First-principles data

Calculations on the (100) surface of SrAu2Ag2 in I4/mmm (6.2 Å film) with DFT-PBEsol yield a mean nearest-neighbour distance of 2.798 Å, a height difference between the highest and lowest nuclei in the film of 4.144 Å and a minimum nearest-neighbour distance of 2.657 Å. With DFT-PBEsol, we obtain for the (0001) face of Cs2TaBr6 in #164 (t_film = 18.8 Å) a WF of 3.5 eV. Calculations on the (11-20) face of Co2AgAl4 in #166 (t_film = 7.0 Å) with MS0 (remark: doubtful: it includes the strain energy of another functional's geometry) yield a surface energy γ of 1.4 J m-2. With DFT-r2SCAN, we obtain for ZnAg in #227 an atomic volume of 16 A^3/atom. Measurements on ZnAg (Pm-3m) find a volume of 15.72 Å³/atom (diffraction). Calculations on Ta3Nb2C5 in #71 with r²SCAN+rVV10 yield a density of states N(E) averaged over approximately E_F ± 0.4 eV of 0.330 states/eV per atom. Calculations on NiTi in P21/m with DFT-PBEsol yield a minimum nearest-neighbour distance of 2.511 Å. With PBEsol+SOC, we obtain for a P_O center (2-fold site) in alpha-vanadia in #59 (x_P = 10%) a M_tot per cell of 1 Bohr magnetons, a maximum site-projected spin moment of 0.387 Bohr magnetons and a largest orbital moment magnitude on any atom of 0.001 Bohr magnetons. With SG4, we obtain for the (010) face of B3NPAs in #8 (t_film = 5.9 Å) a calculated energy band gap of 1.3 eV. Calculations on a Sn_Ga center (5-fold site) in LaIrPtGa2 in #67 (1-in-12 replacement) with optB88-vdW yield a density of states N(E) averaged over approximately E_F ± 0.4 eV of 0.534 states/eV per atom. Calculations on the (010) face of Zr3Ti2N5 in #71 (t_film = 8.9 Å) with DFT-HSE06 yield a calculated energy band gap of 0.0 eV. Calculations on AgAu4Sn in #12 with DFT-PBEsol yield a ΔE_f of -0.1 eV per atom. Calculations on Sc substituting for Ho in HoBi2O4Cl in P4/mmm (1 in 4) with DFT-HSE06 yield a calculated HOMO-LUMO gap of 2.482 eV, a M_tot per cell of 12 Bohr magnetons and a maximum site-projected spin moment of 3.961 Bohr magnetons. Calculations on a neutral Cu vacancy in SrRuCuO5 in C2/c (32-atom cell) with PBEsol+DMFT yield a largest lasting magnetic moment of any d shell in the paramagnetic regime of 0.515 Bohr magnetons and a maximum short-time (τ = 0) d-shell moment of 1.772 Bohr magnetons. With DFT (LDA), we obtain for a (001)-oriented slab of Ca2PtAs2 (about 10 Å thick, orientation given in the ordered crystal's axes, with bismuth in place of the outermost arsenic) a WF of 4.7 eV. With HISS, we obtain for an As_Sb center (site 4 of 4) in Sb4Te3 in #12 (1-in-24 replacement) a calculated HOMO-LUMO gap of 0.083 eV. With HLE16, we obtain for a Sn_Si^{0} center (site 5 of 5) in SnSi11 in #21 (24-atom supercell) a calculated largest energy gap near the Fermi level of 1.061 eV and a calculated HOMO-LUMO gap of 1.061 eV.